{"formula": "Ni4Ga3Ge", "sg": "Im-3m", "xc": "r2SCAN", "atomic volume [A^3/atom]": 12.0}
{"formula": "LiZnAlS3", "sg": "Cmc21", "xc": "r2SCAN+rVV10", "density ρ [g/cm³]": 2.78, "decomposition energy ΔE_d (compound minus competing phases) [meV per atom]": 24, "crystal binding energy relative to isolated atoms [eV/atom]": 3.99}
{"formula": "gadolinium thiophosphate", "sg": "#142", "xc": "r2SCAN", "atomic volume [A^3/atom]": 23.3, "expt.": "volume 22.82 Å³/atom (diffraction)"}
{"formula": "HfTi5N5", "sg": "#12", "xc": "r2SCAN", "elongation of the equilibrium morphology": 1, "flatness of the equilibrium crystal shape": 1.05, "area fraction of the dominant facet family in the Wulff shape [%]": 33, "average surface energy of the equilibrium crystal shape [J m-2]": 1.69, "E_f of a 5 nm nanoparticle [eV/atom]": -1.638, "equilibrium crystal shape (ECS) sphericity Ψ": 0.81}
{"formula": "Hf12N13", "sg": "#148", "xc": "PBEsol", "ΔH_f [eV/atom]": -1.87}
{"formula": "rock-salt tin telluride", "sg": "#225", "case": "ISPIN = 1", "xc": "r2SCAN+rVV10", "density ρ [g/cm³]": 6.45, "crystal binding energy relative to isolated atoms [eV/atom]": 3.27, "DOS(E_F) [per eV per atom]": 0.002, "expt.": "SnTe (Fm-3m): cohesive energy 2.94 eV per atom (heats of formation); SnTe (cubic, Fm-3m): density 6.5 g/cm³ (298 K)"}
{"formula": "strontium ferrate(VI)", "sg": "#141", "xc": "HSE06", "calculated direct gap E_g^dir [eV]": 3.32, "density ρ [g/cm³]": 3.73, "decomposition energy ΔE_d (compound minus competing phases) [meV per atom]": 248}
{"formula": "NaBiNi2Te2", "sg": "#194", "xc": "r2SCAN", "K_0 [GPa]": 51}